First-principles data

Within HSE06@PBE, γ-TeO$_{2}$ (-1.5% biaxial strain in the (001) plane) is found to have a theoretical band gap of 4.09 eV. In experiments on TeO2 (P41212), the optical gap is 3.69 eV (from a Tauc plot for an indirect gap, at room temperature, by diffuse reflectance, on a powder).

Ti$_{3}$TaSi$_{3}$Ge (No. 6) was studied in PBE, where its energy of formation equals -0.62 eV per atom.

Al$_{2}$CS (No. 160) was studied in optB86b-vdW, where its lowest optical phonon at the zone centre (negative if imaginary) equals 145.9 cm⁻¹.

Na$_{6}$PBi (No. 187) was studied in WC (remark: without LO-TO splitting), where its top optical phonon equals 216 cm⁻¹.

La3AgGeS7 (P63) (-2% biaxial strain in the (0001) plane) was studied in r2SCAN (remark: doubtful), where its mean electron mass equals 0.91 electron masses.

Within PBE, D03 Fe$_{3}$Si (at 10 GPa) is found to have a density of states within about 0.2 eV of the Fermi level of 0.814 states/eV per atom, a mean Fermi velocity of 2.228 10⁵ m/s, a spin polarisation near the Fermi level of 5.68 %, a largest spin moment on one atom of 2.448 μB, a Drude plasma energy (mean over directions) of 3.815 eV and a resistivity times mean free path, ρλ (mean over directions) of 9.732 10⁻¹⁶ Ω m². As measured, Fe3Si (DO3, Fm-3m) at ambient pressure has an ordered moment of 2.2 μB (for Fe, Fe [B] site, 8 Fe neighbours).

ZrTa2C3 (P-3m1) (+2.4% uniaxial strain along [0001], other dimensions held) was studied in r2SCAN (remark: without LO-TO splitting), where its top optical phonon equals 635 cm⁻¹.

wurtzite ZnS (No. 186) was studied in LDA, where its theoretical band gap equals 1.81 eV. Experiment gives it a band gap of 3.91 eV (2H, 2 K, gap at Gamma).

Within r²SCAN+rVV10, Pb$_{4}$Te$_{3}$S (No. 65) (remark: doubtful: it includes the strain energy of another functional's geometry) is found to have an energy of formation of -0.33 eV per atom.

Within PBEsol, ScN (P63mc) (on the lattice of InN) is found to have a shear modulus (Hill average) of 51.97 GPa, a Young's modulus (Hill average) of 133.0 GPa, an elastic constant C11 of 183.6 GPa, an elastic constant C12 of 78.59 GPa and an elastic constant C13 of 67.70 GPa.

In2GeSiO7 (Cm) was studied in optB88-vdW, where its mean electron mass equals 0.31 electron masses.

CuCdAlO$_{3}$ (No. 156) (at 8 GPa) was studied in WC, where its theoretical band gap equals 0.00 eV.

Within PET-OMat-S (machine-learned potential), TiNbAl$_{6}$ (No. 65) (-1.5% uniaxial strain along [100], other dimensions held) (remark: without LO-TO splitting) is found to have a top optical phonon of 397 cm⁻¹.

Sb$_{4}$Se$_{3}$Te$_{3}$ (No. 2) (-1% biaxial strain in the (001) plane) was studied in LDA, where its theoretical band gap equals 0.00 eV. In experiments on unstrained Sb2Se1.5Te1.5 (alloy), the optical gap is 0.09 eV (optical properties).

sinoite (Si$_{2}$N$_{2}$O) (+3% biaxial strain in the (010) plane, other dimensions held) was studied in r2SCAN, where its hole mass (harmonic mean over directions) equals 1.931 m_e.

Within PBEsol, NbTaTi$_{2}$Si$_{4}$ (No. 25) is found to have a theoretical band gap of 0.00 eV.

AuCuSn$_{2}$ (No. 146) (+2% biaxial strain in the (0001) plane) was studied in PBE, where its density of states within about 0.4 eV of the Fermi level equals 0.395 states/eV per atom, its energy relative to the unstrained cell equals 6.716 meV/atom and its mean in-plane stress, positive in tension equals 2.593 GPa.

SrHfSe$_{3}$ (No. 221) was studied in LDA, where its volume equals 26.3 Å³ per atom.

cubic InN (-1% biaxial strain in the (001) plane) was studied in PBEsol (remark: without LO-TO splitting), where its top optical phonon equals 469 cm⁻¹. When InN (F-43m) is measured, the highest zone-centre phonon is 457 cm⁻¹ (film, Raman scattering).

Ti$_{4}$O$_{5}$ (No. 87) was studied in revPBE, where its density of states within about 0.2 eV of the Fermi level equals 0.450 states/eV per atom.

BaSrZr$_{2}$O$_{6}$ (No. 25) (+0.75% biaxial strain in the (001) plane) was studied in r2SCAN, where its volume equals 14.7 Å³ per atom.

SrCuNiAs2 (I-4m2) (+2.25% biaxial strain in the (110) plane) was studied in PBEsol, where its volume equals 18.1 Å³ per atom.

Within PBE, a sheet of WMo2ReS8 (-2.4% biaxial strain in its plane) is found to have a work function of 4.22 eV.

WMo$_{3}$Se$_{5}$Te$_{3}$ (No. 156) (at 8 GPa) was studied in rev-vdW-DF2, where its volume equals 19.8 Å³ per atom.

Within PBEsol, an atomically thin sheet of YCI is found to have a work function of 4.50 eV.

W2MoGeSi5 (Cm) (+3% uniaxial strain along [001]) was studied in optB88-vdW, where its volume equals 14.4 Å³ per atom.

Within BLYP, NiO (R-3m) (+3% biaxial strain in the (0001) plane) is found to have a net moment of 0.00 μB per atom.

Within r²SCAN+D3(BJ)-ATM, ZnSnF6 (Pm) (-1% biaxial strain in the (100) plane) is found to have a mean electron mass of 0.49 electron masses.

Within PBEsol, CuAl$_{5}$ (No. 167) (on the lattice of MoAl5) is found to have a theoretical band gap of 0.00 eV.

CsRbGe$_{2}$Cl$_{6}$ (No. 6) (+1.6% uniaxial strain along [100]) was studied in HSE06, where its theoretical smallest direct gap equals 4.698 eV.

SnSi$_{2}$ (No. 141) was studied in LDA, where its volume equals 19.1 Å³ per atom.

Within PBE+SOC, S (No. 152) is found to have a lowest optical phonon at the zone centre (negative if imaginary) of 46.78 cm⁻¹.